DFT results

Sc2WN4 (space group Fddd) by r²SCAN → calculated Eg 1.05 eV
HgGaBr4 (space group P-1), at 4.5 GPa by HSE06+D3(BJ) → calculated Eg 3.32 eV
tetragonal MgSO4 (space group I41/amd, No. 141) by mBJ → calculated Eg 8.54 eV
cubic TaRuAs (space group F-43m, No. 216), (111) in-plane biaxial strain of -1.5% by HSE06 → calculated Eg 1.28 eV
BaSrCaB2O6 (space group Cm) by HISS → calculated Eg 6.56 eV
orthorhombic NaSnCl3 (space group Cmc21, No. 36), lattice parameters set to NaSnBr3 values by HSE06 → calculated Eg 3.45 eV
IrPt5 (space group P4/mmm) by r²SCAN → calculated Eg 0.00 eV
rhombohedral ordered In0.125Ga0.875As (space group R3m, No. 160) by HSE06 → calculated Eg 0.91 eV
orthorhombic BaHgSe2 (space group Amm2, No. 38), +2% [100] uniaxial strain by Hartree-Fock → calculated Eg 7.25 eV; vs experimental value: unstrained BaHgSe2 (Pmc21): band gap = 1.56 eV (optical diffuse reflectance spectroscopy)
rhombohedral KMgN3O6 (space group R3, No. 146) by r²SCAN → calculated Eg 3.07 eV
rhombohedral YGaCO (space group R-3m, No. 166), lattice parameters set to YAlCO values by HSE12 → calculated Eg 1.86 eV
orthorhombic MgZn2O3 (space group Immm, No. 71) by GLLB-SC → calculated Eg 3.47 eV; vs experimental value: MgZn2O3 (alloy, P63mc): band gap = 3.99 eV (film, optical transmission)